| Crystal | Symmetry | System | Functional | Remark | Result | experimental value |
|---|---|---|---|---|---|---|
| Ti3GaC | Pm-3m | -3% biaxial strain in the (001) plane | r2SCAN | - | density of states within about 0.2 eV of the Fermi level 0.606 states/eV per atom; energy relative to the unstrained cell 33.81 meV/atom; mean in-plane stress, positive in tension -13.48 GPa | - |
| CuGeSiP3 | Cm | - | PBEsol | - | energy of formation -0.12 eV/atom | - |
| FePt2Ni4 | C2/m | - | r2SCAN | - | net moment 0.99 μB/atom | - |
| wurtzite CdSe | - | - | OFR2 | - | mean electron mass 0.08 m_e | electron mass 0.13 m_e (mean value) |
| vacancy-ordered double perovskite Cs2TeCl6 | - | - | PBEsol | - | bulk modulus 11 GPa | - |
| La2SnO2 | I4/mmm | - | MACE-MPA-0 (machine-learned potential) | - | lowest optical phonon at the zone centre (negative if imaginary) 43.58 cm⁻¹ | - |
| La4Ni8AgAuSb6 | I-42m | - | r2SCAN | - | volume 19.7 Å³/atom | - |
| Cu2AgAsSeS3 | Cm | - | PBEsol | - | energy of formation -0.17 eV/atom | - |
| ordered ScP0.5As0.5 | R-3m | - | PBEsol | - | density of states within about 0.2 eV of the Fermi level 0.143 states/eV per atom; shear modulus (Hill average) 60.49 GPa; Young's modulus (Hill average) 150.6 GPa; elastic constant C11 174.0 GPa; elastic constant C12 51.93 GPa; elastic constant C13 68.70 GPa | - |
| YNiAg | Pmma | - | TM | - | density of states within about 0.2 eV of the Fermi level 0.726 states/eV per atom | - |
| CsNaGeF6 | P312 | - | PBEsol+D3(BJ) | - | volume 18.4 Å³/atom | - |
| FeSi-type CrSi | - | +3% (110) biaxial strain, out-of-plane dimension fixed | r2SCAN | - | mean in-plane stress, positive in tension 13.76 GPa | - |
| P2Te3 | C2/m | - | r2SCAN | - | density of states within about 0.2 eV of the Fermi level 0.087 states/eV per atom | - |
| Fe7SnAl4 | P-3m1 | using the Fe7GaAl4 cell parameters | HSE06 | - | calculated band gap 0.00 eV | - |
| MgAu2Ga | P6_3/mmc | +0.5% (11-20) biaxial strain | r2SCAN | - | volume 18.1 Å³/atom | unstrained MgAu2Ga (P63/mmc): volume 17.91 Å³/atom (297 K, diffraction) |
| Mn5Pd | P-62m | - | OFR2 | - | density of states within about 0.2 eV of the Fermi level 1.344 states/eV per atom | - |
| Sn3PtS7Te | R3m | - | LC-ωPBE | - | calculated band gap 5.53 eV | - |
| C3NH5Br | - | nanosheet | PBEsol | - | lowest optical phonon at the zone centre (negative if imaginary) 19.15 cm⁻¹ | - |
| ordered Cs2Mg0.5Cd0.5Sn | C2/m | C2/m-type order, 33% pairs of dissimilar atoms | r2SCANh | doubtful: it includes the strain energy of another functional's geometry | energy relative to the C2/m order with 100% unlike pairs -9.277 meV/atom | - |
| YGa3 | Pm-3m | - | PET-OMAD-S (machine-learned potential) | - | volume 18.6 Å³/atom | - |
| MoPt2Se3Te3 | P3m1 | - | rev-vdW-DF2 | - | volume 23.2 Å³/atom | - |
| W4AuGeC2 | P-6m2 | - | r2SCAN | - | density of states within about 0.2 eV of the Fermi level 0.502 states/eV per atom; shear modulus (Hill average) 85.81 GPa; Young's modulus (Hill average) 231.3 GPa; elastic constant C11 352.9 GPa; elastic constant C12 164.3 GPa; elastic constant C13 222.2 GPa | - |
| MnP-type PdGe | - | at 5 GPa | r2SCAN | - | volume 15.6 Å³/atom | PdGe (Pnma) at ambient pressure: volume 15.75 Å³/atom (diffraction) |
| InTe | - | nanosheet | r2SCAN | - | electron affinity 3.78 eV | - |